{"compound": "TiAgF6", "space_group": "P-1", "method": "HSE", "formation energy [eV/atom]": -2.68}
{"compound": "magnesium oxide (MgO)", "space_group": "Fm3̄m", "expt.": "band gap 7.8 eV", "method": "HSE", "calculated energy band gap [eV]": 6.52}
{"compound": "ordered In₀.₂₅Ga₀.₇₅P", "space_group": "Amm2", "method": "r²SCAN", "density ρ [g/cm^3]": 4.085, "average nearest-neighbour interatomic distance [angstrom]": 2.378, "length of lattice vector a [angstrom]": 3.932, "lattice parameter b [angstrom]": 9.517, "c-axis lattice parameter [angstrom]": 9.732, "average distance from Ga to its 4 nearest neighbors [angstrom]": 2.385}
{"compound": "NbTaSn₂O₇", "space_group": "Cm", "system": "+3% uniaxial deformation along [001]", "method": "r²SCAN", "remark": "without LO-TO splitting", "maximum zone-center phonon frequency (no LO-TO splitting) [cm⁻¹]": 839}
{"compound": "NbTiP₂", "space_group": "P3̄m1", "method": "HISS", "remark": "without LO-TO splitting", "maximum zone-center phonon frequency (no LO-TO splitting) [cm⁻¹]": 410}
{"compound": "AlBaNaH₆", "space_group": "F4̄3m", "method": "rSCAN", "orientationally averaged effective hole mass (harmonic average) [m_0]": 0.726}
{"compound": "NbCu", "space_group": "P63/mmc", "method": "HSE", "Debye temperature (elastic) [K]": 304.1}
{"compound": "magnesium acetylide (MgC₂)", "space_group": "P4₂/mnm", "system": "(110) in-plane biaxial strain of +0.8%", "method": "HLE17", "calculated minimum direct energy gap [eV]": 3.693}
{"compound": "InTlS", "space_group": "Cmcm", "system": "(001) in-plane biaxial strain of -1.6%", "method": "GGA-PBEsol", "frequency of the lowest Γ-point optical mode (negative values denote imaginary frequencies) [cm⁻¹]": 33.40}
{"compound": "IrZrCa", "space_group": "P4/nmm", "method": "PET-OMat-S (machine-learned potential)", "volume per atom [Å^3/atom]": 25.0}
{"compound": "Al₂GaNiRh₂Ti₃", "space_group": "Amm2", "method": "GGA-PBEsol", "remark": "without LO-TO splitting", "maximum zone-center phonon frequency (no LO-TO splitting) [cm⁻¹]": 355}
{"compound": "FrK3Br4", "space_group": "Cmmm", "system": "on the lattice of FrK3Cl4", "method": "HISS+SOC", "calculated minimum direct energy gap [eV]": 5.791}
{"compound": "PbRhMnTi", "space_group": "F4̄3m", "method": "DFT-LDA", "volume per atom [Å^3/atom]": 14.9}
{"compound": "GaHg₂AgTe₄", "space_group": "I4̄2m", "system": "(001) in-plane biaxial strain of -1.2%", "method": "BEEF-vdW", "strain energy [meV atom⁻¹]": 1.059, "mean in-plane stress σ∥ (positive = tensile) [GPa]": -0.396}
{"compound": "SnGe6Si", "space_group": "I-4", "system": "+3% biaxial strain in the (001) plane", "method": "mBJ", "calculated energy band gap [eV]": 0.29}
{"compound": "Hf₄CN", "space_group": "I4̄m2", "method": "r²SCAN", "ab-plane electron-phonon resistivity at 300 K [μΩ·cm]": 29.12, "phonon resistivity ρph parallel to c at T = 300 K [μΩ·cm]": 28.11, "λep": 0.367, "conduction-electron mean free path at 300 K [nm]": 6.195}
{"compound": "MoGa2Al", "space_group": "I4/mmm", "method": "DFT-LDA", "volume per atom [Å^3/atom]": 14.4}
{"compound": "GaRhPdTi", "space_group": "I4̄m2", "method": "AM05", "volume per atom [Å^3/atom]": 14.1}
{"compound": "Pd₅Ge", "space_group": "C2/m", "system": "in the unit cell of Ni₅Ge", "method": "GGA-PBEsol", "remark": "without LO-TO splitting", "maximum zone-center phonon frequency (no LO-TO splitting) [cm⁻¹]": 421}
{"compound": "InSc₂N₃", "space_group": "Immm", "system": "under 5 GPa", "method": "r²SCAN", "volume per atom [Å^3/atom]": 11.6}
{"compound": "Sn2Se3", "space_group": "C2/m", "method": "DFT-LDA", "density of electronic states g(E) within roughly 0.4 eV on either side of the Fermi level [states/eV per atom]": 0.450}
{"compound": "MoPt2-type VPt2", "space_group": "Immm", "system": "-1% biaxial strain in the (001) plane", "method": "PET-MAD-S 1.6 (machine-learned potential)", "remark": "without LO-TO splitting", "maximum zone-center phonon frequency (no LO-TO splitting) [cm⁻¹]": 236}
{"compound": "TiSi₃O₈", "space_group": "P2/m", "method": "r²SCAN", "density ρ [g/cm^3]": 4.265, "average nearest-neighbour interatomic distance [angstrom]": 1.796, "length of lattice vector a [angstrom]": 4.285, "lattice parameter b [angstrom]": 2.732, "c-axis lattice parameter [angstrom]": 8.651, "∠(a, c) of the conventional cell [°]": 90.11}
{"compound": "LiLuS2", "space_group": "I41/amd", "method": "TPSS", "calculated energy band gap [eV]": 2.08}
{"compound": "MgIrGa", "space_group": "I4mm", "system": "-1% biaxial strain in the (001) plane", "method": "r²SCAN", "frequency of the lowest Γ-point optical mode (negative values denote imaginary frequencies) [cm⁻¹]": 173.9}
{"compound": "tantalum phosphide (TaP)", "space_group": "I4₁md", "system": "-3.6% uniaxial deformation along [001]", "expt.": "unstrained TaP (I41md): highest zone-centre phonon 411 cm⁻¹ (single crystal, Raman at room temperature)", "method": "r²SCAN", "remark": "without LO-TO splitting", "maximum zone-center phonon frequency (no LO-TO splitting) [cm⁻¹]": 424}
{"compound": "ZnPdPtZr", "space_group": "I4̄m2", "method": "r2SCAN-L", "remark": "doubtful: it includes the strain energy of another functional's geometry", "formation energy [eV/atom]": -0.77}
{"compound": "MoWTaHf", "space_group": "Pmmm", "method": "rSCAN", "formation energy [eV/atom]": 0.01}
{"compound": "Cd₄SrBaN₄", "space_group": "C2/m", "method": "PET-OMAD-S (machine-learned potential)", "Voigt–Reuss–Hill shear modulus [GPa]": 51.90, "Hill-averaged Young's modulus [GPa]": 132.1, "highest zone-center phonon frequency of the computed cell [cm⁻¹]": 442.8, "E_mix (ref. SrCd₂N₂ and BaCd₂N₂, both P3̄m1) [meV atom⁻¹]": 11.57, "Hill-averaged Poisson ratio": 0.273, "polycrystalline P-wave velocity [km s⁻¹]": 4.804}
{"compound": "Cd2HgZnS4", "space_group": "P-4m2", "method": "GGA-PBEsol", "formation energy [eV/atom]": -0.56}
{"compound": "NiO", "space_group": "R-3m", "system": "-2.25% uniaxial strain along [11-20]", "expt.": "unstrained NiO (Fm-3m): volume 9.12 Å³/atom (diffraction)", "method": "GGA-PBEsol", "volume per atom [Å^3/atom]": 8.7}
{"compound": "Zn₂Cd₃SeSTe₃", "space_group": "Cm", "method": "GGA-PBEsol", "CBM effective mass [m_0]": 0.07}